We ran r²SCAN on Cr1 Ni4 [I4/m] and found that its formation energy is 0.04 eV atom⁻¹.

As measured, ScRu (Pm-3m) has a formation enthalpy of -89 kJ/mol (give or take 0.023, by direct synthesis calorimetry). We ran r²SCAN on B2 ScRu and found that its formation energy is -0.56 eV atom⁻¹.

We ran r²SCAN on enargite-type copper selenophosphate and found that its formation energy is -0.21 eV atom⁻¹.

We ran r²SCAN+rVV10 on Na2SnAs2S6 [P-3] and found that its formation energy is -0.67 eV atom⁻¹.